Calculated properties

Calculations on Mn2FeSbO6 (R3) with r2SCAN+U yield a volume of 11 Å^3/atom.
Calculations on ReO3 (I41/amd) with DFT (r2SCAN) yield a volume of 13 Å^3/atom. As measured, ReO3 (Pm-3m) has a volume of 13.02 Å³/atom (diffraction).